DFT results

formula & symmetry & system & method & remark & result & measured \\
\hline
monoclinic RuTi3Zr2N6 (010) surface & C2/m & 13.8-Å-thick slab & HSE06 & - & density of states within about 0.2 eV of the Fermi level 0.353 states/eV per atom & - \\
GaAlN2 & Cm & - & SevenNet-l3i5 (machine-learned potential) & - & volume 11.2 Å³ per atom & - \\
tetragonal NiMoNb4 & P4/mmm & - & PET-OMat-S (machine-learned potential) & - & volume 16.7 Å³ per atom & - \\
tetragonal AuPtMg2Ba (100) surface & I4mm & 8.7-Å-thick slab & PBEsol & - & work function 3.29 eV & - \\
alpha-PtTi & - & - & r2SCAN & - & lattice constant a 4.610 Å; lattice constant b 2.761 Å; lattice constant c 4.855 Å; density 13.05 g/cm³; mean distance to the nearest neighbour 2.743 Å; mean distance from Pt to its 12 nearest neighbours 2.795 Å & a = 4.55 Å (powder, X-ray diffraction, on the paper's own axes) \\
Co4CuGa5 & P4/mmm & - & PBEsol & - & calculated band gap 0.00 eV & - \\
K2HgSnSe4 & I-42m & (100) surface, 12.0 Å film & LAK & - & ionization potential 5.89 eV & - \\
tetragonal Cu4Pd2Ca2P5 & I4/mmm & neutral Vac_Pd defect, relative to the pure elements, supercell of 26 atoms & r2SCAN+SOC & - & formation energy 0.76 eV & - \\
orthorhombic Cu3BaO4 & Cmmm & Au_Cu defect (site 2 of 2), site fraction 1/12 & PBEsol & doubtful & density of states within about 0.4 eV of the Fermi level 0.303 states/eV per atom; net spin moment of the cell 1.981 μB & - \\
hexagonal NbHfN2 & P-6m2 & C_N defect (next to 3 Hf and 3 Nb), site fraction 1/24 & SOGGA & - & density of states within about 0.4 eV of the Fermi level 0.287 states/eV per atom & - \\
orthorhombic Ni6Co5Fe & Immm & - & PBEsol & - & density of states within about 0.4 eV of the Fermi level 1.082 states/eV per atom; spin polarisation near the Fermi level -66.12 %; largest spin moment on one atom 2.693 μB & - \\
Sn3Ge4S3Te4 & Cm & neutral Ge vacancy (site 1 of 4), 42-atom cell & r2SCAN & - & mean outward shift of the defect site's first shell of neighbours 0.138 Å; largest shift of a host atom 0.427 Å & - \\